Calculated properties

CdO (space group F-43m), +1.5% biaxial strain in the (001) plane, other dimensions held / DFT-LDA / energy relative to the unstrained cell: 5.017 meV/atom / mean in-plane stress, positive in tension: 3.264 GPa
Mn$_5$NiSb$_5$As$_4$ (space group P4/n, #85) / GGA-PBE / net moment: 0.9 μB per atom
Sn2GeMgO4, sheet, +1.6% uniaxial strain along a shortest lattice vector / r2SCAN+rVV10 / hole mass (harmonic mean over directions): 4.071 m_e / energy relative to the unstrained cell: 0.969 meV/atom / uniaxial stress, positive in tension: 0.578 N/m
ZrSn3S2Se6 (space group P3m1) / HSE06@PBE / computed band gap: 1.2 eV
RbMnBO$_3$ (space group P2$_1$3, #198) / PBE+U / energy of formation: -2.4 eV per atom
PbCaZr$_2$O$_6$ (space group Cmmm, #65) / MACE-MPA-0 (machine-learned potential) / bulk modulus: 150 GPa
Al$_4$B$_4$N$_5$As$_3$ (space group P3m1, #156) / WC / density of states within about 0.4 eV of the Fermi level: 0.116 states/eV per atom
orthorhombic InS, relaxed from the Pnnm structure / GGA-PBEsol / lattice constant a: 4.370 Å / lattice constant b: 10.66 Å / lattice constant c: 3.941 Å / density: 5.316 g/cm³ / mean distance to the nearest neighbour: 2.514 Å / shortest distance from In to another atom: 2.514 Å [experiment: a = 4.451, b = 10.65, c = 3.946 Å (orthorhombic, single crystal, 275 K, single-crystal X-ray diffraction, on the paper's own axes), density 5.18 g/cm³]
MgCdCl4, sheet, +4% uniaxial strain in its plane, at right angles to a shortest lattice vector / DFT-LDA / computed smallest direct gap: 4.076 eV
CdGa2GeN4 (space group I-4) / SevenNet-l3i5 (machine-learned potential) / bulk modulus: 164 GPa
NiIrCl6 (space group C2) / DFT-LDA / density of states within about 0.2 eV of the Fermi level: 0.538 states/eV per atom / spin polarisation near the Fermi level: 94.62 % / largest spin moment on one atom: 0.777 μB
Ag$_3$CuNi$_2$Sn$_2$ (space group P$\bar{4}$m2, #115), -0.8% (001) biaxial strain / BLYP (remark: doubtful: it relaxed to a cell whose proportions differ from the given one's by over 8%) / volume: 17 Å³ per atom
CsRbGeI6 (space group F-43m) / PET-OMat-S (machine-learned potential) (remark: without LO-TO splitting) / top optical phonon: 152 cm⁻¹
TiWO$_5$ (space group Amm2, #38), -1.5% (010) biaxial strain / DFT-LDA (remark: doubtful: the cells may differ in a second way, such as a distortion that only some of them made, so their differences needn't come from the stated change) / lattice constant b: 3.843 Å / density: 5.912 g/cm³ / mean distance to the nearest neighbour: 1.853 Å / shortest distance from O to its first shell of neighbours: 1.819 Å / longest distance from O to its first shell of neighbours: 2.047 Å / strain normal to the (010) plane: 1.681 %
Sn$_3$GeSi$_2$N$_8$ (space group Pm, #6) / GGA-PBEsol (remark: doubtful: it includes the strain energy of another functional's geometry) / energy of formation: -0.3 eV per atom
Hf3ZrO8 (space group Pmm2), +0.75% biaxial strain in the (100) plane / GGA-PBEsol / energy relative to the unstrained cell: 0.989 meV/atom / mean in-plane stress, positive in tension: 2.243 GPa
KNaNiF$_4$ (space group Fmm2, #42), -0.5% (001) biaxial strain / r2SCAN meta-GGA / longest distance from K to its first shell of neighbours: 2.784 Å / strain normal to the (001) plane: 0.317 %
LiInTe$_2$ (space group P3m1, #156) / GGA-PBEsol (remark: without LO-TO splitting) / top optical phonon: 373 cm⁻¹
InTeI, freestanding sheet / r2SCAN+D3(BJ) / computed band gap: 2.3 eV
CoAl (space group P2$_1$3, #198), +2.4% (111) biaxial strain / PET-OMat-S (machine-learned potential) / volume: 12 Å³ per atom
InBN$_2$ (space group P$\bar{6}$m2, #187), same cell size and shape as GaBN$_2$ / SCAN / density of states within about 0.2 eV of the Fermi level: 0.185 states/eV per atom / mean Fermi velocity: 4.026 10⁵ m/s
In$_2$AlP$_2$As (space group P3m1, #156), same cell size and shape as In$_2$GaP$_2$As / GGA-PBEsol / elastic constant C33: 130.7 GPa / elastic constant C44: 28.55 GPa / Poisson's ratio (Hill average): 0.290 / longitudinal speed of sound in a polycrystal: 5.030 km/s / transverse speed of sound in a polycrystal: 2.734 km/s / elastic Debye temperature: 312.6 K
CoMo$_3$ (space group Immm, #71) / SevenNet-l3i5 (machine-learned potential) (remark: not the ground state) / shear modulus (Hill average): 42.77 GPa / Young's modulus (Hill average): 121.1 GPa / Poisson's ratio (Hill average): 0.416 / longitudinal speed of sound in a polycrystal: 5.509 km/s / transverse speed of sound in a polycrystal: 2.088 km/s / elastic Debye temperature: 288.1 K
NiZnN$_2$Cl$_2$ (space group Amm2, #38), at 6 GPa / GGA-PBE (remark: doubtful: the average over energy may be far from the value at the Fermi level itself, and can even change the other way) / density of states within about 0.2 eV of the Fermi level: 0.408 states/eV per atom
NaAuTe (space group P6$_3$/mmc, #194) / PET-OMat-S (machine-learned potential) / volume: 28 Å³ per atom [experiment: volume 25.54 Å³/atom (diffraction)]
Ba$_4$PdO$_6$ (space group R$\bar{3}$c, #167) / HSE06@PBE / computed band gap: 2.9 eV
Fe$_6$CoPt (space group P4/mmm, #123) / EAM (force field) (remark: without LO-TO splitting) / top optical phonon: 325 cm⁻¹
CuV2Se4 (space group Fd-3m) / WC / net moment: 0.4 μB per atom
CdFeOTe (space group Cmmm) / r2SCAN meta-GGA / net moment: 0.0 μB per atom
PbMgSSe (space group P3m1, #156) / LAK / computed band gap: 1.4 eV
PbSiGe2 (space group P-4m2) / PW91 / density of states within about 0.4 eV of the Fermi level: 0.122 states/eV per atom
VZr$_2$TaSi$_4$ (space group Pmmm, #47) / GGA-PBE / volume: 16 Å³ per atom